First-principles data

Q: What does SevenNet-0 (machine-learned potential) give for InTaO2 (P-6m2, no. 187)?
A: The VRH shear modulus G is 22.09 GPa, the Young's modulus E in the Hill approximation is 62.34 GPa, the single-crystal elastic constant C11 is 210.6 GPa, the single-crystal elastic constant C12 is 138.8 GPa, the single-crystal elastic constant C13 is 30.45 GPa and the single-crystal elastic constant C33 is 236.3 GPa.

Task: estimate the rev-vdW-DF2 result for BiSbS3 (R3m, no. 160).
Answer: VRH shear modulus G 23.02 GPa, Young's modulus E in the Hill approximation 56.96 GPa, single-crystal elastic constant C11 93.88 GPa, single-crystal elastic constant C12 27.35 GPa and single-crystal elastic constant C13 20.04 GPa

Q: What does PET-OMat-S (machine-learned potential) give for Ag4Pd3Pt2Fe3 (P2/m, no. 10) (remark: not the ground state)?
A: The VRH shear modulus G is 48.78 GPa and the Young's modulus E in the Hill approximation is 131.0 GPa.

Q: What does PET-OMAD-S (machine-learned potential) give for GaInNSb (P3m1, no. 156)?
A: The VRH shear modulus G is 17.83 GPa, the Young's modulus E in the Hill approximation is 49.18 GPa, the single-crystal elastic constant C11 is 98.09 GPa, the single-crystal elastic constant C12 is 64.38 GPa, the single-crystal elastic constant C13 is 38.42 GPa and the single-crystal elastic constant C33 is 130.8 GPa.

Q: What does GFN1-xTB (tight binding) give for Al2PAs (R3m)?
A: The VRH shear modulus G is 33.58 GPa, the Young's modulus E in the Hill approximation is 86.62 GPa, the single-crystal elastic constant C11 is 122.0 GPa, the single-crystal elastic constant C12 is 47.34 GPa, the single-crystal elastic constant C13 is 38.04 GPa and the single-crystal elastic constant C33 is 127.5 GPa.

Task: estimate the MACE-MPA-0 (machine-learned potential) result for Sn2NbO6 (P-3m1, no. 164) (remark: doubtful: it relaxed to a cell whose proportions differ from the given one's by over 8%).
Answer: VRH shear modulus G 59.67 GPa, Young's modulus E in the Hill approximation 151.3 GPa, single-crystal elastic constant C11 250.1 GPa, single-crystal elastic constant C12 83.15 GPa, single-crystal elastic constant C13 92.49 GPa and single-crystal elastic constant C33 92.20 GPa

Q: What does EAM (force field) give for NiPtCo2Fe4 (Amm2, no. 38) (remark: doubtful: it relaxed to a cell whose proportions differ from the given one's by over 8%)?
A: The VRH shear modulus G is 70.32 GPa, the Young's modulus E in the Hill approximation is 188.6 GPa, the Poisson's ratio (Hill) is 0.341, the speed of sound (longitudinal, polycrystalline) is 5.197 km/s, the polycrystalline shear wave velocity is 2.553 km/s and the Debye temperature from elastic wave velocities is 378.7 K.

Task: estimate the rigid-ion Morse (force field) result for MgZnO2 (P3m1).
Answer: VRH shear modulus G 34.36 GPa, Young's modulus E in the Hill approximation 94.92 GPa, energy per atom referenced to the Cm structure 0.61 meV atom⁻¹, Poisson's ratio (Hill) 0.382, speed of sound (longitudinal, polycrystalline) 6.484 km/s and polycrystalline shear wave velocity 2.838 km/s

Q: What does PBEsol give for cubic perovskite CaSnO3 (Pm-3m)?
A: The VRH shear modulus G is 87.77 GPa, the Young's modulus E in the Hill approximation is 223.0 GPa, the single-crystal elastic constant C11 is 321.2 GPa, the single-crystal elastic constant C12 is 82.33 GPa and the single-crystal elastic constant C44 is 71.29 GPa.
As measured, CaSnO3 (Pnma) has a shear modulus of 88 GPa (powder, ultrasonic interferometry).

Task: estimate the PET-OMat-S (machine-learned potential) result for VTiSi2 (Pmmm, no. 47).
Answer: VRH shear modulus G 61.14 GPa, Young's modulus E in the Hill approximation 161.0 GPa, Poisson's ratio (Hill) 0.317, speed of sound (longitudinal, polycrystalline) 6.997 km/s, polycrystalline shear wave velocity 3.622 km/s and Debye temperature from elastic wave velocities 503.2 K

Q: What does PBEsol give for Ga6P2AsSb3 (Pm, no. 6)?
A: The VRH shear modulus G is 35.66 GPa, the Young's modulus E in the Hill approximation is 89.78 GPa, the Poisson's ratio (Hill) is 0.259, the hardness (Vickers, empirical estimate) is 5.385 GPa, the speed of sound (longitudinal, polycrystalline) is 4.599 km/s and the polycrystalline shear wave velocity is 2.624 km/s.

Q: What does PET-OMat-S (machine-learned potential) give for SiSe2 (I-42d)?
A: The VRH shear modulus G is 12.70 GPa, the Young's modulus E in the Hill approximation is 30.99 GPa, the single-crystal elastic constant C11 is 37.96 GPa, the single-crystal elastic constant C12 is -2.20 GPa, the single-crystal elastic constant C13 is 17.28 GPa and the single-crystal elastic constant C33 is 30.77 GPa.

Task: estimate the PBEsol result for InGa2N3 (P-3m1, no. 164).
Answer: VRH shear modulus G 119.9 GPa, Young's modulus E in the Hill approximation 301.9 GPa, single-crystal elastic constant C11 387.7 GPa, single-crystal elastic constant C12 140.4 GPa and single-crystal elastic constant C13 94.17 GPa

Task: estimate the MACE-MPA-0 (machine-learned potential) result for CuCo2Ni (P4/mmm).
Answer: VRH shear modulus G 91.81 GPa, Young's modulus E in the Hill approximation 237.1 GPa, single-crystal elastic constant C11 263.2 GPa, single-crystal elastic constant C12 165.7 GPa, single-crystal elastic constant C13 142.0 GPa and single-crystal elastic constant C33 277.2 GPa

Task: estimate the LDA result for B3 aluminum antimonide.
Answer: VRH shear modulus G 32.23 GPa, Young's modulus E in the Hill approximation 81.25 GPa, single-crystal elastic constant C11 86.78 GPa, single-crystal elastic constant C12 41.38 GPa and single-crystal elastic constant C44 40.77 GPa
Measurements on it find a shear modulus of 31.1 GPa (zincblende, isotropic polycrystal average), a Young's modulus of 79.4 GPa (zincblende, isotropic polycrystal average), a C11 of 89.4 GPa (ZnS type, single crystal, adiabatic), a C12 of 43.4 GPa and a C44 of 40.76 GPa (single crystal, 298 K).

Q: What does MACE-MPA-0 (machine-learned potential) give for Ni5Pd4Fe2Mn (Pmm2, no. 25)?
A: The VRH shear modulus G is 81.24 GPa, the Young's modulus E in the Hill approximation is 210.8 GPa, the Poisson's ratio (Hill) is 0.297, the speed of sound (longitudinal, polycrystalline) is 5.467 km/s, the polycrystalline shear wave velocity is 2.936 km/s and the Debye temperature from elastic wave velocities is 415.0 K.

Task: estimate the PET-OMAD-S (machine-learned potential) result for Re3P2S3 (P-62m).
Answer: VRH shear modulus G 68.09 GPa, Young's modulus E in the Hill approximation 182.4 GPa, single-crystal elastic constant C11 327.4 GPa, single-crystal elastic constant C12 194.6 GPa, single-crystal elastic constant C13 120.2 GPa and single-crystal elastic constant C33 233.3 GPa

Q: What does rigid-ion Morse (force field) give for ZrSnSi2O8 (I-4m2, no. 119)?
A: The VRH shear modulus G is 102.1 GPa, the Young's modulus E in the Hill approximation is 267.5 GPa, the single-crystal elastic constant C11 is 461.4 GPa, the single-crystal elastic constant C12 is 127.2 GPa, the single-crystal elastic constant C13 is 133.4 GPa and the single-crystal elastic constant C33 is 408.1 GPa.

Task: estimate the optB88-vdW result for ordered PbSe0.5Te0.5 (R-3m, no. 166).
Answer: VRH shear modulus G 26.43 GPa, Young's modulus E in the Hill approximation 66.55 GPa, single-crystal elastic constant C11 79.98 GPa, single-crystal elastic constant C12 22.86 GPa and single-crystal elastic constant C13 35.83 GPa

Q: What does PET-OMat-S (machine-learned potential) give for zinc blende Si0.5Ge0.5?
A: The VRH shear modulus G is 53.24 GPa, the Young's modulus E in the Hill approximation is 128.3 GPa, the energy per atom referenced to the P3m1 structure is 1.31 meV atom⁻¹, the Poisson's ratio (Hill) is 0.205, the hardness (Vickers, empirical estimate) is 8.039 GPa and the speed of sound (longitudinal, polycrystalline) is 6.135 km/s.

Task: estimate the r2SCAN+D3(BJ)-ATM result for GaIn3As3Sb (Amm2, no. 38).
Answer: VRH shear modulus G 28.33 GPa, Young's modulus E in the Hill approximation 72.76 GPa, Poisson's ratio (Hill) 0.284, hardness (Vickers, empirical estimate) 4.278 GPa, speed of sound (longitudinal, polycrystalline) 4.107 km/s and polycrystalline shear wave velocity 2.256 km/s

Q: What does PBE give for hexagonal gallium nitride?
A: The VRH shear modulus G is 98.41 GPa, the Young's modulus E in the Hill approximation is 250.5 GPa, the single-crystal elastic constant C11 is 327.3 GPa, the single-crystal elastic constant C12 is 128.7 GPa, the single-crystal elastic constant C13 is 96.31 GPa and the single-crystal elastic constant C33 is 354.1 GPa.
In the lab, it shows a shear modulus of 118 GPa, a Young's modulus of 323 GPa (single crystal, 298 K), a C11 of 360.7 GPa (wurtzite, 0 K, antenna-transmission acoustic resonance), a C12 of 145 GPa (wurtzite, single crystal, bulk), a C13 of 106 GPa (wurtzite, single crystal, bulk) and a C33 of 398 GPa (wurtzite, single crystal, bulk).

Q: What does SevenNet-l3i5 (machine-learned potential) give for germanium-IV?
A: The VRH shear modulus G is 13.49 GPa, the Young's modulus E in the Hill approximation is 37.15 GPa and the E − E(diamond structure) is 107.2 meV atom⁻¹.
When Ge (Fd-3m) is measured, the shear modulus is 55 GPa (polycrystal, 298 K) and the Young's modulus is 130 GPa.

Q: What does MACE-MPA-0+D3(BJ) (machine-learned potential) give for Al3Ga3As5Sb (Cm, no. 8)?
A: The VRH shear modulus G is 32.47 GPa, the Young's modulus E in the Hill approximation is 85.08 GPa, the Poisson's ratio (Hill) is 0.310, the hardness (Vickers, empirical estimate) is 4.903 GPa, the speed of sound (longitudinal, polycrystalline) is 5.064 km/s and the polycrystalline shear wave velocity is 2.657 km/s.

Task: estimate the PET-OMat-S (machine-learned potential) result for gold (Au) (Fm-3m, no. 225).
Answer: VRH shear modulus G 2.76 GPa, Young's modulus E in the Hill approximation 8.22 GPa, single-crystal elastic constant C11 132.7 GPa, single-crystal elastic constant C12 130.8 GPa and single-crystal elastic constant C44 5.35 GPa
Experimentally, Au (Fm-3m) has a shear modulus of 29 GPa, a Young's modulus of 80 GPa (fcc, 293 K), a C11 of 186 GPa (fcc, single crystal, 298 K), a C12 of 162.98 GPa (single crystal, 296.5 K) and a C44 of 41.5 GPa (fcc, single crystal, 298 K).

Task: estimate the MACE-MPA-0 (machine-learned potential) result for Pb2RuNbO6 (P4/mbm).
Answer: VRH shear modulus G 50.22 GPa, Young's modulus E in the Hill approximation 136.1 GPa, highest Gamma-point phonon wavenumber of the calculated cell 752.0 cm^-1, E − E(I4/m ordering) 7.761 meV atom⁻¹, Poisson's ratio (Hill) 0.355 and speed of sound (longitudinal, polycrystalline) 5.091 km/s

Task: estimate the PET-OMat-S (machine-learned potential) result for Ti2PSn (P63/mmc, no. 194).
Answer: VRH shear modulus G 50.01 GPa, Young's modulus E in the Hill approximation 129.4 GPa, single-crystal elastic constant C11 139.9 GPa, single-crystal elastic constant C12 75.81 GPa, single-crystal elastic constant C13 85.27 GPa and single-crystal elastic constant C33 178.2 GPa

Q: What does SevenNet-l3i5 (machine-learned potential) give for Zn4MgSe3Te2 (R3m, no. 160)?
A: The VRH shear modulus G is 19.31 GPa, the Young's modulus E in the Hill approximation is 51.03 GPa, the single-crystal elastic constant C11 is 77.28 GPa, the single-crystal elastic constant C12 is 34.55 GPa, the single-crystal elastic constant C13 is 29.07 GPa and the single-crystal elastic constant C33 is 88.05 GPa.

Q: What does SevenNet-l3i5 (machine-learned potential) give for AgCoP4 (P21/c, no. 14)?
A: The VRH shear modulus G is 30.49 GPa, the Young's modulus E in the Hill approximation is 84.75 GPa, the Poisson's ratio (Hill) is 0.390, the speed of sound (longitudinal, polycrystalline) is 5.731 km/s, the polycrystalline shear wave velocity is 2.437 km/s and the Debye temperature from elastic wave velocities is 327.7 K.

Q: What does PBEsol give for trigonal tellurium (remark: doubtful)?
A: The VRH shear modulus G is 28.71 GPa, the Young's modulus E in the Hill approximation is 72.10 GPa, the single-crystal elastic constant C11 is 73.87 GPa, the single-crystal elastic constant C12 is 20.18 GPa, the single-crystal elastic constant C13 is 44.45 GPa and the single-crystal elastic constant C33 is 97.26 GPa.
Experimentally, Te (P3121) has a shear modulus of 15.5 GPa (trigonal, polycrystal, 293 K), a Young's modulus of 41 GPa, a C11 of 32.57 GPa (single crystal), a C12 of 9 GPa (single crystal, 293 K, ultrasonic), a C13 of 25.7 GPa (trigonal, single crystal, 298 K) and a C33 of 71 GPa (single crystal).

Task: estimate the PET-OMat-S (machine-learned potential) result for CaF2-type cobalt disilicide.
Answer: VRH shear modulus G 79.49 GPa, Young's modulus E in the Hill approximation 207.5 GPa, single-crystal elastic constant C11 253.6 GPa, single-crystal elastic constant C12 139.9 GPa and single-crystal elastic constant C44 99.52 GPa
Experimentally, it has a Young's modulus of 160 GPa, a C11 of 225 GPa (single crystal, 298 K, ultrasonic), a C12 of 138 GPa (single crystal, 298 K, ultrasonic) and a C44 of 84 GPa (single crystal, 298 K, ultrasonic).

Task: estimate the rigid-ion Morse (force field) result for TiCoLi2O4 (P1, no. 1) (ordered, space group P1) (remark: not the ground state).
Answer: VRH shear modulus G 55.53 GPa, Young's modulus E in the Hill approximation 145.8 GPa, highest Gamma-point phonon wavenumber of the calculated cell 770.8 cm^-1 and E − E(C2/m ordering) -10.03 meV atom⁻¹